DFT results

Fe$_3$Co$_2$(105) (I4/mmm, No. 139) | r2SCAN | surface formation energy 2.67 J/m²
Sr3BiN (Pm-3m) | HSE06 | calculated bandgap 0.94 eV [observed: optical gap = 0.89 eV (at an unstated temperature, by diffuse reflectance, on a powder)]